According to PBEsol, paraelectric hexagonal YGaO<sub>3</sub> (remark: without LO-TO splitting) has a top zone-centre optical mode of 730 1/cm. At the HSE06 level, LiNbO<sub>3</sub> in P4mm, tetragonal shows a calculated band gap of 3.31 eV. When LiNbO3 (R3c) is measured, the optical gap is 3.79 eV. According to PBE, Li<sub>6</sub>LaYBi<sub>4</sub> in P2/m, monoclinic has a unit-cell edge length a of 7.448 Å, a unit-cell parameter b of 4.706 Å, a unit-cell parameter c of 8.122 Å, a D<sub>calc</sub> of 6.449 g/cm^3, an average nearest-neighbour interatomic distance of 2.900 Å and a β angle of the conventional unit cell of 90.17 degrees. At the LAK level, RuCo<sub>3</sub>Si<sub>8</sub> in R-3m, rhombohedral (at 4 GPa) shows a density of electronic states g(E) within roughly 0.4 eV on either side of the Fermi level of 0.311 states/eV per atom. According to SevenNet-l3i5 (machine-learned potential), AgS in C2/c, monoclinic has a cell volume per atom of 21.3 Å3/atom. According to r²SCAN, BaLaCo<sub>2</sub>O<sub>6</sub> in P4/mmm, tetragonal (no spin) (remark: doubtful: it includes the strain energy of another functional's geometry) has an energy difference ΔE relative to the calculation started from ferromagnetic (FM) order of 289.1 meV per Co atom. At the PBE level, PtNi<sub>3</sub>GeSi<sub>3</sub> in Pm, monoclinic (+1% biaxial strain in the (001) plane) shows a density of electronic states g(E) within roughly 0.2 eV on either side of the Fermi level of 0.291 states/eV per atom, a strain energy per atom of 2.084 meV atom⁻¹ and an average in-plane stress (tensile positive) of 2.366 GPa. At the PBEsol level, BaSrMn2O6 in P-6m2 (no spin) shows an energy referenced to the solution from a ferromagnetic initial guess of 437.3 meV per Mn atom. At the PBEsol level, Pb2ZrGeO6 in Amm2 (-3.6% biaxial strain in the (100) plane) shows a longest Pb–neighbour distance in the first coordination sphere of 2.688 Å and a strain perpendicular to the (100) plane of 2.850 %. According to AM05, SnSi3CGe3 in Pmm2 has a density of electronic states g(E) within roughly 0.2 eV on either side of the Fermi level of 0.172 states/eV per atom. At the PBE+D3(BJ) level, Mo2ReS5Se in P3m1, trigonal (+5.4% shear strain between [1-100] and [0001]) shows an average nearest-neighbour interatomic distance of 2.405 Å, a shortest Se–neighbor distance in the first coordination shell of 2.515 Å and a longest Se–neighbour distance in the first coordination sphere of 2.525 Å. According to HSEsol, a sheet of SnGe5O3Se3 has a calculated band gap of 2.13 eV. According to PBEsol, CuAl<sub>3</sub> in I4/mmm, tetragonal has a density of electronic states g(E) within roughly 0.2 eV on either side of the Fermi level of 0.338 states/eV per atom, an average v<sub>F</sub> of 12.70 10⁵ m/s, an orientationally averaged unscreened plasma frequency of 10.44 eV, an in-plane Drude plasma frequency of 10.63 eV, a c-axis Drude plasma frequency of 10.04 eV and a bulk resistivity × MFP, directional mean of 6.199 10⁻¹⁶ Ω m². According to Stillinger-Weber (force field), Cd<sub>5</sub>S<sub>4</sub>Se in Cm, monoclinic (+3% biaxial strain in the (010) plane) has a strain energy per atom of 18.06 meV atom⁻¹ and an average in-plane stress (tensile positive) of 3.635 GPa. At the GFN1-xTB (tight binding) level, WMo4S10 in Cm (+2% biaxial strain in the (100) plane) (remark: doubtful) shows a m<sub>e</sub>* of 0.79 mₑ. At the PBEsol level, Ba<sub>2</sub>YInSe<sub>5</sub> in Cmc2<sub>1</sub>, orthorhombic shows a cell volume per atom of 29.0 Å3/atom. In experiments on it, the volume is 29.37 Å³/atom (153 K, diffraction). According to r²SCAN, a sheet of Bi<sub>2</sub>S<sub>3</sub> has an ionization energy of 6.15 eV. According to PBE, YScN<sub>2</sub> in P4/mmm, tetragonal (remark: doubtful: so small a gap may close between the k-points) has a calculated band gap of 0.02 eV. At the HSE06 level, half-Heusler YPtSb (+2% biaxial strain in the (001) plane, other dimensions held) shows a calculated band gap of 0.62 eV. Experimentally, unstrained YPtSb (F-43m) has a band gap of 0.16 eV (high-temperature resistivity). According to PBE, monoclinic AuCuPb4Sn4 in C2 has a formation energy from the elements of 0.00 eV/atom. At the rVV10 level, Hf<sub>3</sub>VS<sub>8</sub> in P-3m1, trigonal (+1% biaxial strain in the (0001) plane) shows a largest single-site spin moment (m<sub>max</sub>) of 1.153 Bohr magnetons, a strain energy per atom of 1.973 meV atom⁻¹ and an average in-plane stress (tensile positive) of 1.419 GPa. According to PBE+D3(BJ), MgB<sub>2</sub>F<sub>8</sub> in P-3m1, trigonal has a K<sub>0</sub> of 26 GPa. According to PET-OMAD-S (machine-learned potential), Co<sub>3</sub>NiGe<sub>4</sub> in R3, rhombohedral (-0.8% biaxial strain in the (0001) plane) has a strain energy per atom of 1.460 meV atom⁻¹ and an average in-plane stress (tensile positive) of -2.459 GPa. At the vdW-DF-cx level, CaPbPI in Pmm2, orthorhombic shows a cell volume per atom of 40.2 Å3/atom.